CsLiCd3O4 (space group Cm, No. 8)
functional: evGW0
computed band gap: 2.69 eV

La2Pt9B6 (space group R-3m, No. 166)
functional: PBE
computed band gap: 0.00 eV

Ni3ZrS4 (space group Pm-3n, No. 223)
functional: r2SCAN
computed band gap: 0.00 eV

GaVMoO7 (space group Ama2, No. 40)
functional: PBE
computed band gap: 3.20 eV

lead selenide (space group Cmcm, No. 63)
functional: DD-RSH-CAM with spin-orbit coupling
computed band gap: 0.85 eV
expt.: PbSe (rocksalt, Fm-3m): band gap 0.26 eV (direct)

La2I3 (space group C2/m, No. 12)
functional: HSE06
computed band gap: 0.50 eV

MoKrI3 (space group P63/mmc, No. 194)
functional: HSE06+D3
computed band gap: 2.55 eV

Cs2CeAt6 (space group C2/m, No. 12)
functional: HSE06
computed band gap: 1.49 eV

Cs3SnF5 (space group I4cm, No. 108)
functional: HSE06
computed band gap: 4.81 eV

tetragonal lithium indium oxide
functional: HSE06
computed band gap: 3.39 eV
expt.: optical gap 4.0 eV (from a Tauc plot, at an unstated temperature, by diffuse reflectance, on a powder)

CuGaTeI (space group P3m1)
functional: HSE06
computed band gap: 1.69 eV

Ba2Ce2O5 (space group Ima2, No. 46)
functional: r2SCAN
computed band gap: 0.00 eV